First-principles data

With HSE06@PBE, we obtain for the (11-20) surface of ordered Mg0.5Zn0.5Se (No. 156) (8.2 Å thick) an ionization energy of 6.7 eV.
With PBEsol, we obtain for AlGa3P3As (No. 38) a volume of 21 Å³ per atom.
Calculations on HfSnGe2Si2N8 (No. 6) with PET-MAD-S 1.6 (machine-learned potential) yield a bulk modulus of 178 GPa.
With AM05, we obtain for Co substituting for Cu in Cu2O (Pn-3m) (1 in 16) a net spin moment of the cell of 2 μB and a largest spin moment on one atom of 1.760 μB.
Calculations on Ir substituting for Pt in Ti2Pt2SiGe (P-4m2) (1 in 8) with r²SCAN yield a lattice constant a of 4.174 Å, a lattice constant c of 5.911 Å, a mean distance from the doped site to its 8 nearest neighbours of 2.532 Å and a change in volume per atom of -0.056 %.
Calculations on In3AlSbP3 (No. 25) with PBE yield a formation energy of -0.2 eV per atom.
Calculations on the (010) surface of Ta3CN2 (No. 38) (4.6 Å thick) with MACE-MPA-0 (machine-learned potential) yield a surface energy of 2.7 J/m².
With r²SCAN, we obtain for the (11-20) surface of K2CdZnBi2 (P-6m2) (9.6 Å film) an ionization energy of 3.9 eV.
Calculations on TiAl4 (C2/m) with PBE yield a shortest distance between two atoms of 2.661 Å.
Calculations on BaGa2Au3 (No. 164) with PBE (remark: doubtful: it includes the strain energy of another functional's geometry) yield an energy of mixing from BaGa5 and BaAu5 in the P6/mmm structure of -158.9 meV/atom.
With r²SCAN, we obtain for a neutral Te vacancy (V_Te) (site 1 of 8) in Ge2BiSb3Te8 (No. 1) (relative to the pure elements, supercell of 28 atoms) (remark: doubtful: it includes the strain energy of another functional's geometry) a formation energy of 0.2 eV.
With SCAN, we obtain for a Se atom occupying a S lattice site (Se_S) (next to 1 Cd and 3 Mg) in ordered Mg0.5Cd0.5S (No. 156) (1 of 18 replaced) (remark: doubtful: it includes the strain energy of another functional's geometry) a substitution energy of 0.4 eV.
With HSE06@PBE, we obtain for the (010) surface of niobium pentoxide (No. 59) (6.4 Å thick) an electron affinity of 3.3 eV. Experimentally, Nb2O5 (phase not stated) has an electron affinity of 4.25 eV.
Calculations on the (110) surface of Zr2CN (P4/mmm) (4.7 Å film) with AM05 yield a density of states within about 0.2 eV of the Fermi level of 0.297 states/eV per atom.
Calculations on ordered Ta0.75Nb0.25 (No. 225) with optB88-vdW yield a bulk modulus of 190 GPa.
With PBE, we obtain for an isolated sheet of 1T-platinum diselenide (layer count 1) a calculated band gap of 1.3 eV. In the lab, PtSe2 (P-3m1) shows a band gap of 1.1 eV (film, 2 layers, 77 K, scanning tunnelling spectroscopy).
Calculations on the (100) surface of BaSrZr2O6 (No. 121) (5.8 Å thick) with PBEsol yield a mean distance to the nearest neighbour of 2.101 Å, a distance between the film's outermost nuclei of 4.719 Å and a shortest distance between two atoms of 1.916 Å.
Calculations on the (001) surface of monoclinic zirconia (8.0 Å thick) with HSE06 (remark: doubtful: the cells may differ in a second way, such as a distortion that only some of them made, so their differences needn't come from the stated change) yield a calculated band gap of 5.5 eV. Experiment gives bulk ZrO2 (P21/c) a band gap of 5.5 eV.
Calculations on β-indium monoselenide with PET-OMAD-S+D3(BJ) (machine-learned potential) yield a formation energy of -0.4 eV per atom. When InSe (phase not stated) is measured, the formation enthalpy is -120 kJ/mol.
With rVV10, we obtain for ordered In3Te3.5Se0.5 (No. 6) (middle dopant–dopant configuration) a density of states within about 0.4 eV of the Fermi level of 0.312 states/eV per atom and an interaction energy of the pair (negative for attraction) of 0.021 eV.
Calculations on Ag2InAlSe4 (No. 82) with HSE06@PBE yield a calculated band gap of 1.5 eV.
Calculations on an Au atom occupying a Mg lattice site (Au_Mg) in beta-NaFeO2-type magnesium silicon nitride (1 of 8 replaced) with revTPSS (remark: doubtful: it includes the strain energy of another functional's geometry) yield a substitution energy of 5.5 eV.
With MEAM (force field), we obtain for the (0001) surface of hcp cobalt (No. 194) (10.1 Å thick) a surface energy of 2.1 J/m². Experimentally, Co (β (HCP), P63/mmc) has a mean surface energy of 2.1 J/m².
With PBEsol, we obtain for the (001) surface of distorted antiperovskite Ca3NAs (6.7 Å thick) a calculated band gap of 0.6 eV.
With PBE, we obtain for a neutral Nb antisite on the Mo site (Nb_Mo) (site 2 of 3) in NbMo3S8 (No. 25) (24-atom supercell) (remark: doubtful) a density of states within about 0.4 eV of the Fermi level of 0.355 states/eV per atom.
With LAK, we obtain for a neutral Ta-on-Ti antisite in TiTaSi2 (R-3m) (28-atom cell, from the pure elements) (remark: doubtful: it includes the strain energy of another functional's geometry) a formation energy of 0.8 eV.
With PBEsol, we obtain for the (110) surface of body-centered cubic niobium (9.3 Å thick) a density of states within about 0.2 eV of the Fermi level of 1.334 states/eV per atom.
Calculations on Lu2ScTaO7 (No. 40) with MACE-MPA-0 (machine-learned potential) yield a volume of 12 Å³ per atom.
Calculations on a neutral Br vacancy (V_Br) (site 3 of 3) in a sheet of Bi2In2As3Br3 (relative to the pure elements, supercell of 20 atoms) with rVV10 yield a formation energy of 1.7 eV.
Calculations on the (100) surface of W3GeSi5 (Fmm2) (6.8 Å film) with PBEsol yield a mean distance to the nearest neighbour of 2.530 Å, a distance between the film's outermost nuclei of 5.037 Å and a shortest distance between two atoms of 2.484 Å.
With vdW-DF-cx, we obtain for a neutral Zn vacancy (V_Zn) (site 2 of 2) in CdZn2Se3 (No. 186) (relative to the pure elements, supercell of 48 atoms) (remark: doubtful: it includes the strain energy of another functional's geometry) a formation energy of 3.1 eV.
Calculations on the (11-20) surface of wurtzite cadmium telluride (No. 186) (9.4 Å thick) with PBE yield a surface energy of 0.2 J/m².